First-principles data

DD-r2SCANH with spin-orbit coupling run on CsCl-type rubidium fluoride finished: Eg^dir − Eg (DD-r2SCANH) = 0.00 eV
r2SCAN meta-GGA run on V14Cd3C7 (P-3m1) finished: area-averaged γ of the equilibrium crystal shape (ECS) = 0.68 J/m^2, surface area fraction of the dominant form on the equilibrium crystal shape = 83 %, equilibrium crystal shape (ECS) flatness = 9.36, equilibrium crystal shape (ECS) elongation = 1, sphericity of the equilibrium crystal shape = 0.45
r2SCAN meta-GGA run on Nb3OsN (Im-3) finished: D_calc = 10.82 g/cm^3, energy relative to the most stable decomposition products = 122 meV per atom, cohesive energy = 7.02 eV per atom, D(EF) = 0.71 per eV per atom
r2SCAN meta-GGA run on Lu2Zr11C12 (P-1), H_i finished: binding energy Eb of one inserted H atom = 1.42 eV, relaxation volume of one H interstitial = -0.3 Å³, change in total magnetization of the cell upon insertion of one H atom = 0.00 μB
HSE06, as a correction to r2SCAN run on Sm2MgHfO6(111) surface (P21/c), against: GaAs (remark: 4f levels left out) finished: ionization energy (HSE06) = 7.61 eV, depth of the HSE06 conduction band minimum below the vacuum level = 1.39 eV
r2SCAN+rVV10 run on Al2Ti3Se8Br2 (R-3m), (0001) surface finished: ionisation energy = 6.64 eV
r2SCAN meta-GGA run on Fe3Al2Si3 (P-4n2), (001) surface finished: work function Φ = 4.58 eV
r2SCAN meta-GGA run on rock-salt LaS (Fm-3m) finished: formation energy from the elements = -2.44 eV per atom; vs measured: formation enthalpy = -2.363 eV/atom (298 K)
DFT (PBEsol) run on Ca3SiO (Pm-3m) finished: theoretical bandgap energy = 0.00 eV; vs measured: Ca3SiO (Pnma): band gap = 0.87 eV (powder, diffuse reflectance)
r2SCAN+rVV10 run on Mg2Be2Te3Se (C2) finished: modulus of rigidity = 24 GPa, Young modulus = 63 GPa
r2SCAN+rVV10 run on ordered CaTe0.25S0.75 (C2/m) finished: cell volume per atom = 25.0 Å³ per atom
r2SCAN meta-GGA run on Ti3Ge(112) surface (I4/mmm) finished: surface energy γ = 1.76 J/m^2